DFT results

Compound & Symmetry & System & lab value & Functional & Remark & Result \\
\hline
Cs2SrOsO6 & Fm-3m & - & - & PBEsol & - & mean atomic volume 16.5 Å³ per atom \\
B2PAs & P-4m2 & - & - & PET-MAD-S 1.6 (machine-learned potential) & - & mean atomic volume 12.6 Å³ per atom \\
tetragonal NiSn$_{4}$ & I4/mmm & (001) plane strained biaxially by -2.4% & - & optB88-vdW & - & mean atomic volume 23.6 Å³ per atom \\
LiSr4B3N6 & Im-3m & - & a = 7.456 Å (X-ray diffraction), density = 3.797 g/cm³ (cubic, X-ray density) & r²SCAN & - & lattice constant a 7.445 Å; density 3.814 g/cm3; nearest-neighbor distance averaged over all atoms 1.799 Å \\
rhombohedral Ti$_{3}$Mo$_{2}$Si$_{2}$C$_{7}$ & R3m & (0001) plane strained biaxially by -2.25% & - & SevenNet-0 (machine-learned potential) & - & mean atomic volume 12.0 Å³ per atom \\
orthorhombic Al$_{2}$Se$_{3}$ (aluminium selenide) & Imm2 & - & Al2Se3 (Cc): volume = 24.63 Å³/atom (diffraction) & LDA & - & mean atomic volume 23.7 Å³ per atom \\
TaMnIrAl & F-43m & +1.5% uniaxial strain along [111], other dimensions held & - & HSE06 & - & computed band gap 0.93 eV \\
Y4FeRuNi2 & I4/mmm & -0.75% biaxial strain in the (110) plane & - & MS-B86bl & - & average DOS within approximately ±0.2 eV of the Fermi level 0.399 states/eV per atom \\
α-titanium & - & -0.5% strain applied along the [11$\bar{2}$0] axis & - & TM & - & average DOS within approximately ±0.2 eV of the Fermi level 1.030 states/eV per atom; ⟨v$_{F}$⟩ 2.869 10⁵ m/s; E$_{strained}$ − E$_{unstrained}$ 0.481 meV atom⁻¹; axial stress under uniaxial loading (tensile positive) -0.830 GPa \\
rutile stannic oxide & - & +2.4% strain applied along the [001] axis & unstrained SnO2 (P42/mnm): band gap = 3.47 eV (298 K) & HSE06 & - & computed band gap 2.62 eV \\
Mg4SnGeO8 & F-43m & - & - & RS-DDH & - & computed minimum vertical band gap 5.615 eV \\
WInO4 & Cmmm & +3% biaxial strain in the (001) plane, other dimensions held & - & HSE06 & without LO-TO splitting & highest-frequency Γ mode without LO–TO splitting 747 cm⁻¹ \\
tetragonal VWAl & I4mm & - & - & PBEsol & - & room-temperature resistivity 36.0 μΩ-cm \\
tetragonal Ca$_{3}$PtO$_{4}$ & I4/mmm & - & - & r²SCAN & doubtful: two programs disagree under PBEsol & ΔE$_{f}$ -2.45 eV/atom \\
cubic K$_{2}$NaP & F$\bar{4}$3m & - & - & MACE-MPA-0 (machine-learned potential) & - & arithmetic mean of the Voigt and Reuss shear moduli 5.91 GPa; Hill Young's modulus E$_{H}$ 16.32 GPa; stiffness matrix element C11 29.23 GPa; stiffness matrix element C12 19.56 GPa; stiffness matrix element C44 6.76 GPa; ν$_{VRH}$ 0.381 \\
monoclinic Cd$_{2}$ZnO$_{3}$ & Cc & - & - & PBEsol & without LO-TO splitting & highest-frequency Γ mode without LO–TO splitting 504 cm⁻¹ \\
rhombohedral NiGeO$_{3}$ & R3c & at the lattice parameters of NiSnO$_{3}$ & - & PBEsol+DMFT & - & largest persistent d-electron local moment in the paramagnet 1.898 Bohr magnetons; largest instantaneous d-shell magnetic moment 1.926 Bohr magnetons \\
hexagonal ZrP$_{2}$ (zirconium diphosphide) & P6/mmm & at the lattice parameters of ZrGa$_{2}$ & - & WC+SOC & - & average DOS within approximately ±0.2 eV of the Fermi level 0.539 states/eV per atom; ⟨v$_{F}$⟩ 7.373 10⁵ m/s \\
orthorhombic Zn$_{3}$STe$_{2}$ & C222 & - & - & PBEsol & - & mean atomic volume 22.4 Å³ per atom \\
cubic perovskite caesium germanium bromide & - & - & - & PET-OMAD-S (machine-learned potential) & - & ΔE$_{f}$ -1.24 eV/atom \\
trigonal Ti$_{5}$MoAl$_{2}$C$_{4}$ & P3m1 & - & - & PBEsol & - & room-temperature resistivity 37.7 μΩ-cm \\
Pd2Co3In3 & P-62m & - & - & PBEsol & - & average DOS within approximately ±0.2 eV of the Fermi level 1.018 states/eV per atom; spin polarization near the Fermi level -70.70 %; maximum spin magnetic moment on a single atom 1.328 Bohr magnetons \\
cubic FeCoAl$_{2}$ & Fm$\bar{3}$m & at 15 GPa & - & PBEsol & - & mean atomic volume 10.6 Å³ per atom \\
trigonal BaInBi & P3m1 & - & - & PBEsol & doubtful & direction-averaged optical dielectric constant 31.23; directionally averaged long-wavelength refractive index 5.588 \\